How well do first-principles methods describe TaNi3 (Pmmn)?

### Volume
| source | value | notes |
|---|---|---|
| HSE06 hybrid DFT | 11.95 Å³/atom | calculated |
| r²SCAN+rVV10 | 11.88 Å³/atom | calculated |
| SevenNet-l3i5 (machine-learned potential) | 12.31 Å³/atom | calculated |
| PET-OMat-S (machine-learned potential) | 12.28 Å³/atom | calculated |
| HISS | 11.79 Å³/atom | calculated |
| MS1 | 11.84 Å³/atom | calculated |
| DFT (PBEsol) | 11.88 Å³/atom | calculated |
| PET-OMAD-S (machine-learned potential) | 11.88 Å³/atom | calculated |
| MACE-MPA-0 (machine-learned potential) | 12.36 Å³/atom | calculated |
| DFT-LDA | 11.53 Å³/atom | calculated |
| DFT (PBE) | 12.37 Å³/atom | calculated |
| SevenNet-0 (machine-learned potential) | 12.34 Å³/atom | calculated |
| EAM (force field) | 11.93 Å³/atom | calculated |
| r2SCAN meta-GGA | 11.99 Å³/atom | calculated |
| experiment | 12.34 Å³/atom | diffraction |
| experiment | 12.22 Å³/atom | diffraction |